TaNbN₂ (Pmm2) | DFT (LDA) (remark: without LO-TO splitting) | highest Γ-point phonon frequency 596 cm-1
W₃Zr₂Si₄ (C2/m) | MACE-MPA-0 (machine-learned potential) | average volume per atom 15.8 Å^3/atom
wurtzite gallium antimonide (P6₃mc), initial space group Cmc21 | PET-MAD-S 1.6 (machine-learned potential) | energy per atom referenced to the Pm3̄m structure -501.3 meV per atom
In₂AlN₃ (Cmc2₁), -0.8% biaxial strain parallel to (100) | revPBE+D3(BJ) | average volume per atom 13.6 Å^3/atom
NbTi₃O₈ (P2/m) | DFT-PBE (remark: doubtful: it includes the strain energy of another functional's geometry) | energy per atom referenced to the C2/m structure -3.05 meV per atom
BaCdAsF (P4/nmm) | PBE0@PBE | computed minimum direct band gap 2.298 eV
PbZnSeTe (R3m) | DFT-PBE | harmonic average of the effective mass of holes over crystal directions 0.589 m₀
CdHgSTe (Pmm2) | PET-MAD-S 1.6 (machine-learned potential) | modulus of rigidity (Hill average) 10.52 GPa | polycrystalline Young's modulus (Hill) 29.32 GPa | Poisson's ratio from the Hill-averaged bulk and shear moduli 0.394 | longitudinal acoustic velocity (polycrystalline average) 3.045 km/s | aggregate shear-wave velocity VS 1.276 km/s | θD^el 137.7 K
MgSe (R3m) | DFT-PBE | energy per atom referenced to the P63mc structure -1.82 meV per atom
Ca₂VPtO₆ (C2/m) | PET-OMat-S (machine-learned potential) | B0 152 GPa
Au₂HgSnSe₄ (I4̄2m) | DFT-PBEsol | formation energy -0.10 eV/atom
Tl₃ClBr₂ (P6̄m2), +2.25% shear, axes [0001] and [11̄00] | MACE-MPA-0 (machine-learned potential) | strain energy 0.539 meV per atom | shear stress 0.202 GPa
Zn₃SSeTe (Imm2) | Stillinger-Weber (force field) | average volume per atom 23.8 Å^3/atom
VWS₄ (P2₁/c), 5 GPa | DFT-r2SCAN | average volume per atom 16.7 Å^3/atom
Cu₂AgF₃ (P3̄m1) | DFT-PBEsol | net spin moment 0.06 Bohr magnetons per atom
wurtzite boron nitride | PET-OMAD-S (machine-learned potential) | average volume per atom 5.9 Å^3/atom; vs measured: BN (F-43m): volume = 5.91 Å³/atom (diffraction)
SrC₂N₂S₂ (C2/c), (001)-plane biaxial strain: -3%, cell clamped out of plane | DFT-PBEsol | computed minimum direct band gap 3.622 eV
B2NP (P3m1) | MACE-MPA-0 (machine-learned potential) | B0 187 GPa
HgPbO₃ (R32), (0001)-plane biaxial strain: +2%, cell clamped out of plane | DFT-r2SCAN (remark: doubtful) | DOS within ~0.2 eV of EF 0.096 states/eV per atom
La2CuAl (P4/mmm), -1.5% uniaxial strain along [001], other dimensions held | DFT-PBEsol | DOS within ~0.2 eV of EF 0.876 states/eV per atom | mean Fermi speed 3.187 10⁵ m/s
WAsO4 (I41/a) | DFT-PBEsol | average volume per atom 11.1 Å^3/atom
Ca₃MnNiO₆ (R3̄c) | DFT-r2SCAN | largest on-site spin moment 2.830 μB; vs measured: ordered moment = 2.2 μB (for Mn, neutron powder diffraction)
GeS (germanium monosulfide), sheet, ΔL/L0 = +1.6% along the in-plane direction orthogonal to a shortest lattice vector, other dimensions clamped | HSE06@PBE | EA 3.01 eV
B5NP2As2 (R3m) | DFT-PBE | computed E_gap 0.00 eV